Simulation summary

formula & space group & case & functional & result & experimental value \\
\hline
Ge3Si & Cm, No. 8 & - & GFN1-xTB (tight binding) & Voigt–Reuss–Hill shear modulus 36.98 GPa; Young's modulus (Voigt–Reuss–Hill average) 94.86 GPa; Poisson's ratio (Voigt–Reuss–Hill average) 0.283; H_V (empirical estimate) 5.584 GPa; longitudinal acoustic velocity (polycrystalline average) 5.326 km/s; transverse sound velocity v_t of the polycrystalline aggregate 2.932 km/s & - \\
Al4AsP3 & Amm2, No. 38 & - & PET-OMat-S (machine-learned potential) & cell volume per atom 21.5 A^3/atom & - \\
Al3PAs2 & P3m1 & -1% uniaxial strain along [11-20] & MACE-MPA-0 (machine-learned potential) & energy difference ΔE with respect to the unstrained lattice 0.721 meV per atom; uniaxial stress (tension positive) -1.029 GPa & - \\
wurtzite InP & P6_3mc, No. 186 & - & GFN1-xTB (tight binding) & cell volume per atom 26.7 A^3/atom & InP (F-43m): volume = 25.27 Å³/atom (diffraction) \\